Calculated properties

Within r2SCAN, rhombohedral Sn7S5Se2 (R-3m) (lattice parameters set to Pb7S5Se2 values) is found to have an average nearest-neighbor distance of 3.005 Å and a mean distance d_avg of the 6 nearest atoms from the Sn site of 3.016 Å. trigonal NiCuSb2 (P-3m1) was studied in PET-OMat-S (machine-learned potential), where its lowest q = 0 optical phonon frequency ν_opt (minus sign if imaginary) equals 103.3 cm-1. Within MACE-MPA-0 (machine-learned potential), cubic GeP2 (Pa-3) (at p = 4 GPa) is found to have a lowest q = 0 optical phonon frequency ν_opt (minus sign if imaginary) of 96.92 cm-1. CoB (Cmcm) (+1.12% shear strain between [010] and [100]) was studied in r2SCAN (remark: without LO-TO splitting), where its ω_max(Γ) equals 711 cm-1. spinel CdIn2O4 (Fd-3m) was studied in PBE0, where its cell volume per atom equals 14 Å^3/atom. In experiments on it, the volume is 13.75 Å³/atom (diffraction). Within PET-OMat-S+D3(BJ) (machine-learned potential), trigonal GaAl3SbAs3 (P3m1) is found to have a cell volume per atom of 24 Å^3/atom. Cu3Au2Sn (C2/m) was studied in r2SCAN-L, where its cell volume per atom equals 16 Å^3/atom. orthorhombic MgCd3Se2S2 (Cmm2) was studied in LMBJ, where its hole eff. mass (directional harmonic avg.) equals 0.598 m_e.